Calculated properties

| Crystal | Space group | Case | experiment | Method | Remark | Result |
|---|---|---|---|---|---|---|
| TiNbZn$_{2}$ | P4/mmm, No. 123 | uniaxially strained by +2% along [100] | - | HSE06 | - | volume per atom 16 Å^3/atom |
| Zn$_{2}$As$_{2}$O$_{7}$ | C2/c, No. 15 | - | - | r²SCAN | - | volume per atom 12 Å^3/atom |
| RuB$_{2}$ | Pmmn, No. 59 | sheared by +2.25% between the [001] and [100] axes | - | PBEsol | - | lowest zone-center optical phonon frequency (negative if imaginary) 139.9 cm⁻¹ |
| HfPdZn$_{2}$ | F-43m, No. 216 | - | - | PBEsol | - | density of states within about 0.2 eV of the Fermi energy 0.402 states/eV per atom; mean Fermi speed 4.771 10⁵ m/s; G$_{VRH}$ 26.64 GPa; Hill Young's modulus E$_{H}$ 75.27 GPa; elastic stiffness coefficient c$_{11}$ 152.5 GPa; elastic stiffness coefficient c$_{12}$ 139.0 GPa |
| BaSrC$_{2}$O$_{6}$ | Pm, No. 6 | - | - | vdW-DF3-opt2 | - | electron band mass 1.34 m_e |
| InGa2P3 | I-4m2 | at 2 GPa | - | LDA | - | volume per atom 21 Å^3/atom |
| Ga$_{3}$Al$_{2}$P$_{2}$N$_{3}$ | R3m, No. 160 | - | - | HSE06 | doubtful: it includes the strain energy of another functional's geometry | ΔE$_{f}$ -0.5 eV per atom |
| BaO$_{3}$ | Aea2, No. 41 | at 10 GPa | - | PBE0+SOC | without LO-TO splitting | highest optical phonon frequency at Γ 1007 cm⁻¹ |
| BaAl$_{2}$O$_{4}$ | P6$_{3}$22, No. 182 | uniaxially strained by +1.5% along [0001] | unstrained BaAl2O4 (P6322): volume 14.88 Å³/atom (diffraction) | MACE-MPA-0 (machine-learned potential) | - | volume per atom 16 Å^3/atom |
| La$_{5}$ScRh$_{2}$Zn$_{4}$ | I4mm, No. 107 | - | - | SG4 | - | density of states within about 0.4 eV of the Fermi energy 0.881 states/eV per atom |
| TiNbAl$_{2}$ | Fm-3m, No. 225 | - | - | SCAN | doubtful | density of states within about 0.2 eV of the Fermi energy 0.814 states/eV per atom |
| AlGa$_{3}$Se$_{6}$ | P1, No. 1 | same cell size and shape as AlGa$_{3}$S$_{6}$ | - | B3LYP | - | calculated minimum vertical band gap 2.366 eV |
| LaPdGa | Imm2, No. 44 | - | - | r²SCAN | - | cell length a 4.522 angstrom; cell length b 7.475 angstrom; unit-cell edge length c 7.803 angstrom; density 7.934 g/cm^3; average nearest-neighbour interatomic distance 2.803 angstrom |
| Sc$_{2}$Zr$_{3}$Zn$_{2}$ | R3m, No. 160 | - | - | HISS | - | calculated E$_{gap}$ 0.0 eV |
| NaCd2ScSe3S | Cm | - | - | r²SCAN | - | calculated E$_{gap}$ 2.1 eV |
| Li$_{6}$Br$_{2}$ICl$_{3}$ | P1, No. 1 | - | - | r²SCAN | doubtful | hole effective mass (harmonic mean over directions) 2.045 m_e |
| Sn$_{5}$GeSi$_{3}$C | Cm, No. 8 | (001)-plane biaxial strain: -4.5% | - | HSE12 | - | volume per atom 23 Å^3/atom |
| SOF2 | Pca21 | - | - | PET-OMAD-S+D3(BJ) (machine-learned potential) | - | volume per atom 17 Å^3/atom |
| RhIn2 | Cmc21 | - | - | MACE-MPA-0 (machine-learned potential) | - | G$_{VRH}$ 19.44 GPa; Hill Young's modulus E$_{H}$ 53.55 GPa; Poisson's ratio from the Hill-averaged bulk and shear moduli 0.377; speed of sound (longitudinal, polycrystalline) 3.505 km s⁻¹; transverse elastic wave velocity in the polycrystal 1.556 km s⁻¹; Debye temperature Θ$_{D}$ from the average sound velocity 184.0 K |
| Sr$_{5}$MgS$_{6}$ | C2/m, No. 12 | uniaxially strained by +1.2% along [010] | - | r²SCAN | - | lowest zone-center optical phonon frequency (negative if imaginary) 78.93 cm⁻¹ |
| wurtzite-derived Zn$_{3}$MoN$_{4}$ | - | (001)-plane biaxial strain: -2% | - | HSE06 | - | calculated E$_{gap}$ 3.2 eV |
| TiAuAl | F-43m, No. 216 | - | - | rSCAN | - | volume per atom 19 Å^3/atom |
| KRb3Sr4Bi2As2 | Imm2 | - | - | r2SCAN+SOC | - | hole effective mass (harmonic mean over directions) 1.559 m_e; formation energy referenced to the I4mm phases of KRb$_{3}$Sr$_{4}$Bi$_{4}$ and KRb$_{3}$Sr$_{4}$As$_{4}$ 8.874 meV per atom |
| TiS$_{2}$ | P2$_{1}$/c, No. 14 | - | TiS2 (P-3m1): formation enthalpy -1.406 eV/atom (powder, thermochemical tables of Kubaschewski et al.) | PET-OMAD-S (machine-learned potential) | - | ΔE$_{f}$ -1.3 eV per atom |